DFT results

Rb$_{2}$MnHgCl$_{6}$ (Fm$\bar{3}$m), (100) surface, film thickness 7.2 Å
functional: HISS
remark: not the ground state; doubtful: the run may have ended in a false, metastable or unconverged electronic or spin state
total magnetic moment per atom: 0.30 μB per atom

YNi$_{4}$Ga$_{6}$ (P$\bar{6}$m2), neutral missing Ga atom (12-fold site), 33-atom supercell, referenced to the pure elements
functional: r2SCAN+rVV10
formation enthalpy: 1.96 eV

MgZnS2 (Pnma), (010) surface, 9.1 Å film
functional: DFT-LDA
remark: doubtful: it includes the strain energy of another functional's geometry
surface energy γ: 0.84 J m⁻²

zinc metasilicate (R3m), (11$\bar{2}$0) surface, film thickness 7.8 Å
functional: optPBE-vdW
electron affinity χ: 4.42 eV

VRu2Ga (Fm-3m)
functional: DFT (r2SCAN)
cell parameter a: 5.973 Å
crystal density: 10.06 g/cm³
mean nearest-neighbour distance: 2.587 Å
minimum nearest-neighbour distance: 2.587 Å
experiment: a = 5.989 Å

Ag$_{3}$ZrSe$_{4}$ (Fmm2)
functional: hybrid DFT (HSE06)
computed bandgap energy: 0.00 eV

Sr$_{4}$Sn$_{3}$Ge (Pmm2)
functional: DFT (r2SCAN)
DOS within ~0.4 eV of E$_{F}$: 0.396 states/eV per atom

SrBiO3 (R-3)
functional: DFT (r2SCAN)
VRH shear modulus G: 38.18 GPa
modulus of elasticity (Hill average): 103.0 GPa
c$_{11}$: 209.1 GPa
c$_{12}$: 100.5 GPa
c$_{13}$: 68.87 GPa
c$_{33}$: 151.6 GPa

Ca2Rh6B (Fm-3m)
functional: hybrid DFT (HSE06)
computed bandgap energy: 0.00 eV

Ga$_{6}$N$_{3}$P$_{2}$As (Pm), Cd substituting for Ga (site 4 of 6), 1 in every 12 substituted
functional: DFT (r2SCAN)
DOS within ~0.4 eV of E$_{F}$: 0.077 states/eV per atom

Ga$_{5}$N$_{2}$PAs$_{2}$ (Cm), neutral missing Ga atom (next to 1 N), 30-atom supercell, referenced to the pure elements
functional: MACE-MPA-0+D3(BJ) (machine-learned potential)
formation enthalpy: 1.92 eV

Ni2HfGe2 (I4/mmm), neutral Ge-on-Ni antisite, 25-atom cell
functional: DFT (r2SCAN)
DOS within ~0.4 eV of E$_{F}$: 0.384 states/eV per atom